1. ordered Ba0.25Sr0.75O (Pm-3m): evGW@r2SCAN computed energy gap 4.8 eV
2. Bi3Se3O2 (I4/mmm), under 4 GPa pressure: GAM computed energy gap 0.4 eV
3. Cs2InBiI6 (Fm-3m): GW (G0W0 from r2SCAN) computed energy gap 1.2 eV
4. Mg2Pb3S4Se (Imm2): MS-B86bl computed energy gap 1.0 eV
5. CaIn2Sb (P4/mmm), under 4.5 GPa pressure: HISS computed energy gap 0.0 eV
6. MnCo2Al4 (R-3m): r2SCAN computed energy gap 0.0 eV
7. RaSrSTe (Cm): DD-PBE0 computed energy gap 2.8 eV
8. Ag2MnSeO6 (R3), spins up-up-down: HSE06 computed energy gap 1.8 eV
9. Rb2Cu2STe (Amm2): PBE0 computed energy gap 3.2 eV
10. Lu2GeBr2 (P-3m1): PBEsol+D3(BJ) computed energy gap 0.0 eV
11. CaPdBN (P4/nmm), +2% biaxial strain in the (110) plane: PBEsol computed energy gap 0.0 eV
12. LiCr2IO6 (R3): HSE06 computed energy gap 3.4 eV
13. CdSnS (P3m1), -1.2% (0001) biaxial strain: HSE06 computed energy gap 0.0 eV
14. LaHfNO2 (Pmma): HSE06@PBE computed energy gap 2.5 eV [experimental value: LaHfNO2 (Pnma): band gap 3.35 eV]
15. TiWNbC3 (P3m1): HSE06 computed energy gap 0.0 eV
16. Zn3Al3Si2TaO14 (P321): PBE0 computed energy gap 5.8 eV
17. C9H11ClN2O (P-1), under 1 GPa pressure: r2SCAN+D4 computed energy gap 3.0 eV
18. CdSnZn2Te4 (Fmm2): HSE06 computed energy gap 1.0 eV
19. CrTl (Fd-3m): HSE06 computed energy gap 0.0 eV
20. Na2H11PO8 (Pmn21), -1.5% uniaxial strain along [100]: CAM-B3LYP computed energy gap 10.4 eV
21. AgSb (Cmcm): rSCAN computed energy gap 0.0 eV
22. SrCaLa2Ag2Te6 (Pm): r2SCAN computed energy gap 1.1 eV
23. C6H8Cl6Cu2N4 (P-1), -0.8% biaxial strain in the (001) plane: HSE06+D3(BJ) (remark: not the ground state) computed energy gap 2.5 eV
24. MnGeF4 (R-3m): r2SCANh computed energy gap 4.7 eV
25. Zr2N2O (I4/mmm), +1% biaxial strain in the (100) plane: GLLB-SC computed energy gap 3.5 eV
26. ZrTeFI (R3m): HISS computed energy gap 1.7 eV
27. IrSn (R-3m): MS-B86bl computed energy gap 0.0 eV
28. Al (R-3m): HSEsol computed energy gap 0.0 eV [experimental value: Al (Fm-3m): band gap 0 eV (a metal, no gap)]
29. TaNbMo12 (R-3), -0.75% biaxial strain in the (0001) plane: PBEsol computed energy gap 0.0 eV
30. quartz (SiO2) (P3121): HSE06@PBE computed energy gap 7.7 eV [experimental value: band gap 9.0 eV (quartz, approximate)]
31. Mg2LaTaO6 (R-3), under 7.5 GPa pressure: HSE06 computed energy gap 6.0 eV
32. PdZrF6 (R-3), under 3 GPa pressure: r2SCAN+rVV10 computed energy gap 0.0 eV